Computed values

crystal  symmetry  case  functional  remark  result  experimental value
BeCN2  I-42d  -  HSE06+BSE  -  E_B of the lowest-lying direct exciton 0.917 eV; E_X (lowest bright state) 5.235 eV; refractive index at λ = 589 nm from the Bethe–Salpeter equation 2.012  -
hafnium oxide (HfO2)  Pmn21  -  G0W0+BSE  doubtful: the k-points may have missed a band edge, or a crossing of bands  E_B of the lowest-lying direct exciton 0.637 eV  -
antimony trifluoride (SbF3)  Ama2  at a pressure of 1 GPa  G0W0+BSE  -  E_B of the lowest-lying direct exciton 1.122 eV; refractive index at λ = 589 nm from the Bethe–Salpeter equation 1.792  SbF3 (Ama2) at ambient pressure: refractive index 1.615 (powder, at 589 nm, middle principal value, grain immersion in white light)
LiO2Cl  C2/c  -  HSE06+BSE  -  E_B of the lowest-lying direct exciton 2.242 eV  -
LuH2O2Cl  P21/m  -  HSE06+BSE  doubtful  E_B of the lowest-lying direct exciton 1.318 eV; E_X (lowest bright state) 5.214 eV; refractive index at λ = 589 nm from the Bethe–Salpeter equation 1.885  -
AlBN2  Cm  -  HSE06+BSE  -  E_B of the lowest-lying direct exciton 0.404 eV; E_X (lowest bright state) 4.409 eV; refractive index at λ = 589 nm from the Bethe–Salpeter equation 2.327  -
BaO2  Pa-3  -  HSE06+BSE  -  E_B of the lowest-lying direct exciton 2.119 eV; E_X (lowest bright state) 2.328 eV  -
dolomite-type MgSrC2O6  -  +2% (0001) biaxial strain  HSE06+BSE  -  E_B of the lowest-lying direct exciton 3.090 eV; E_X (lowest bright state) 6.386 eV; refractive index at λ = 589 nm from the Bethe–Salpeter equation 1.704  -
magnesium zirconate (MgZrO3)  R32  -  HSE06+BSE  -  E_B of the lowest-lying direct exciton 0.935 eV; E_X (lowest bright state) 4.308 eV; refractive index at λ = 589 nm from the Bethe–Salpeter equation 2.042  -
LaCaNaBr6  P3  -2.25% (11-20) biaxial strain  HSE06+BSE  doubtful  E_B of the lowest-lying direct exciton 0.887 eV; E_X (lowest bright state) 4.132 eV; refractive index at λ = 589 nm from the Bethe–Salpeter equation 2.157  -
lanthanum yttrium oxide (LaYO3)  P3m1  -  HSE06+BSE  doubtful  E_B of the lowest-lying direct exciton 0.646 eV; E_X (lowest bright state) 5.263 eV; refractive index at λ = 589 nm from the Bethe–Salpeter equation 2.198  -
silicon diselenide (SiSe2)  I-42d  -  HSE06+BSE  -  E_B of the lowest-lying direct exciton 0.283 eV; E_X (lowest bright state) 3.233 eV; refractive index at λ = 589 nm from the Bethe–Salpeter equation 2.713  -
hexagonal lanthanum oxide  P-3m1  uniaxial strain ∥ [11-20]: +3%, transverse dimensions constant  HSE06+BSE  doubtful  E_B of the lowest-lying direct exciton 0.518 eV; refractive index at λ = 589 nm from the Bethe–Salpeter equation 2.199  unstrained La2O3 (P-3m1): refractive index 1.89 (at 2000 nm)
POFCl2  P21/c  -  G0W0+BSE  -  E_B of the lowest-lying direct exciton 2.945 eV; E_X (lowest bright state) 6.853 eV; refractive index at λ = 589 nm from the Bethe–Salpeter equation 1.572  -
α-cristobalite SiO2  P41212  +0.5% biaxial strain in the (001) plane  G0W0+BSE  -  E_B of the lowest-lying direct exciton 1.307 eV; refractive index at λ = 589 nm from the Bethe–Salpeter equation 1.470  unstrained SiO2 (α-cristobalite, P41212): refractive index 1.48 (at 589 nm, single value listed); unstrained SiO2 (α-quartz, P3121): exciton binding energy 0.6 eV (single crystal, approximate, absorption edge minus first exciton peak)
HgPbNa2Cl6  R3  [1-100] axis strained uniaxially by +1.5%  HSE06+BSE  -  E_B of the lowest-lying direct exciton 0.897 eV; E_X (lowest bright state) 2.830 eV; refractive index at λ = 589 nm from the Bethe–Salpeter equation 2.215  -
Ta2LuLaO8  C2  -  HSE06+BSE  doubtful  E_B of the lowest-lying direct exciton 0.921 eV; E_X (lowest bright state) 5.368 eV; refractive index at λ = 589 nm from the Bethe–Salpeter equation 2.177  -
strontium orthovanadate (Sr3V2O8)  R-3m  -1.2% (0001) biaxial strain  HSE06+BSE  -  E_B of the lowest-lying direct exciton 1.880 eV; E_X (lowest bright state) 3.654 eV; refractive index at λ = 589 nm from the Bethe–Salpeter equation 2.031  -
CaSb2SnO6  R3  -  HSE06+BSE  -  E_B of the lowest-lying direct exciton 0.558 eV; E_X (lowest bright state) 3.798 eV; refractive index at λ = 589 nm from the Bethe–Salpeter equation 2.284  -
LaHBrI  R3m  at 0.5 GPa  HSE06+BSE  doubtful  E_B of the lowest-lying direct exciton 0.483 eV; E_X (lowest bright state) 4.046 eV; refractive index at λ = 589 nm from the Bethe–Salpeter equation 2.355  -
BaSi6N8O  Imm2  -  HSE06+BSE  -  E_B of the lowest-lying direct exciton 0.575 eV; E_X (lowest bright state) 5.240 eV; refractive index at λ = 589 nm from the Bethe–Salpeter equation 2.099  -
PbCsCO3F  P-6m2  -  HSE06+BSE  -  E_B of the lowest-lying direct exciton 0.707 eV; refractive index at λ = 589 nm from the Bethe–Salpeter equation 2.024  -
AgAlC4N4  P-43m  -  HSE06+BSE  -  E_B of the lowest-lying direct exciton 2.044 eV; E_X (lowest bright state) 3.704 eV; refractive index at λ = 589 nm from the Bethe–Salpeter equation 1.665  -
Rb4HCl2Br  P2/m  uniaxial strain ∥ [100]: +1%, transverse dimensions constant  G0W0+BSE  -  E_B of the lowest-lying direct exciton 1.411 eV; E_X (lowest bright state) 5.109 eV; refractive index at λ = 589 nm from the Bethe–Salpeter equation 1.622  -